First-principles data

Within vdW-DF-cx, KCl<sub>2</sub> [C2/m, #12] is found to have an atomic volume of 32 A^3/atom. Pt3PdSe8 [R-3m] was studied in rev-vdW-DF2, where its atomic volume equals 22 A^3/atom. Within PET-MAD-S 1.6+D3(BJ) (machine-learned potential), urea phase IV (CH<sub>4</sub>N<sub>2</sub>O) (pressure: 0.5 GPa) is found to have an atomic volume of 8 A^3/atom. NpAlGa [P6/mmm] (+3.6% biaxial strain in the (0001) plane) was studied in PET-OMat-S (machine-learned potential), where its atomic volume equals 20 A^3/atom. Within r²SCAN, CdNb2O6 [Pbcn] is found to have an atomic volume of 13 A^3/atom. LiNbO3-type zinc metagermanate (pressure: 3 GPa) was studied in HSE06, where its atomic volume equals 9 A^3/atom. Within SevenNet-0 (machine-learned potential), Pt<sub>2</sub>Ni<sub>3</sub>Pb<sub>4</sub> [P3m1, #156] is found to have an atomic volume of 20 A^3/atom. In the lab, Cu2ZnSnSe4 (I-42m) shows a volume of 22.93 Å³/atom (diffraction). Within SOGGA, kesterite copper zinc tin selenide is found to have an atomic volume of 22 A^3/atom. Within r2SCAN-L, Cd<sub>4</sub>Pd<sub>2</sub>GaAl [P-6m2, #187] is found to have an atomic volume of 19 A^3/atom. Fe<sub>3</sub>Sn<sub>2</sub> [R-3m, #166] ((0001) plane strained biaxially by -1.5%) was studied in MACE-MPA-0 (machine-learned potential), where its atomic volume equals 16 A^3/atom. In the lab, C6H12N2O8 (P-1) shows a volume of 8.99 Å³/atom (120 K, diffraction). Within HSE06+D3, C<sub>6</sub>H<sub>12</sub>N<sub>2</sub>O<sub>8</sub> [P-1, #2] is found to have an atomic volume of 9 A^3/atom. Within SevenNet-l3i5 (machine-learned potential), Pu4SeS3 [Pm-3m] (+2.4% biaxial strain in the (001) plane) is found to have an atomic volume of 24 A^3/atom. Within vdW-DF3-opt2, RbKGe<sub>2</sub>H<sub>6</sub> [Pm, #6] is found to have an atomic volume of 17 A^3/atom. TiSnS<sub>2</sub>Se<sub>2</sub> [Cm, #8] (uniaxial [010] strain of -2.4%) was studied in r2SCAN+D3(BJ), where its atomic volume equals 23 A^3/atom. Within SevenNet-l3i5 (machine-learned potential), Ti<sub>3</sub>Nb<sub>2</sub>V<sub>2</sub>N<sub>7</sub> [R3m, #160] (pressure: 20 GPa) is found to have an atomic volume of 9 A^3/atom. Measurements on TiS (R-3m) find a volume of 14.86 Å³/atom (diffraction). Within MACE-MPA-0 (machine-learned potential), TiS [I41md] is found to have an atomic volume of 15 A^3/atom. Within HSE06, InSbF<sub>6</sub> [C2/m, #12] (uniaxial [100] strain of +3%) is found to have an atomic volume of 19 A^3/atom. TaTi<sub>5</sub>C<sub>4</sub> [P3m1, #156] was studied in r2SCAN+D3(BJ)-ATM, where its atomic volume equals 12 A^3/atom. Within revTPSS, In5PSb4 [R3m] is found to have an atomic volume of 33 A^3/atom. Measurements on unstrained WAlO4 (C2/m) find a volume of 9.78 Å³/atom (diffraction). WAlO<sub>4</sub> [Cmmm, #65] (uniaxial [010] strain of -1.5%) was studied in HSE06, where its atomic volume equals 10 A^3/atom. Within HSE06, IrCo2Cu2Al [Imm2] (remark: doubtful) is found to have an atomic volume of 13 A^3/atom. Within PBEsol, Y2Ni3ZnGe4 [P-4m2] (at 12 GPa) is found to have an atomic volume of 15 A^3/atom. In the lab, YCuSi (P63/mmc) at ambient pressure shows a volume of 18.49 Å³/atom (diffraction). YCuSi [P4/nmm] (at 3 GPa) was studied in TM, where its atomic volume equals 17 A^3/atom. Within r²SCAN, MnGaGe [P4/nmm, #129] (FM spin arrangement) is found to have an atomic volume of 16 A^3/atom. Within PBEsol, Ba2Cu2PAs [P-6m2] (+1.5% biaxial strain in the (10-10) plane) is found to have an atomic volume of 24 A^3/atom. Within r2SCAN50, HgGaSbS [R3m, #160] is found to have an atomic volume of 26 A^3/atom. Within r²SCAN, NiAuPd3Ga [P-6m2] is found to have an atomic volume of 15 A^3/atom. Mn<sub>6</sub>Bi<sub>2</sub>P [P-62m, #189] (ferromagnetic (0001) planes stacked antiferromagnetically) was studied in PBEsol, where its atomic volume equals 16 A^3/atom. Within SevenNet-l3i5 (machine-learned potential), Hf<sub>3</sub>C<sub>2</sub>Sb [P6<sub>3</sub>/mmc, #194] is found to have an atomic volume of 16 A^3/atom. Within PET-OMat-S (machine-learned potential), PuCo3 [R-3m] (+1.5% biaxial strain in the (0001) plane) is found to have an atomic volume of 14 A^3/atom. Within EAM (force field), ordered TaW<sub>0.25</sub>Mo<sub>0.75</sub> [C2/m, #12] is found to have an atomic volume of 17 A^3/atom. Within rev-vdW-DF2, Ge<sub>2</sub>S<sub>2</sub>SeTe [Pm, #6] ((100) plane strained biaxially by +1%) is found to have an atomic volume of 23 A^3/atom.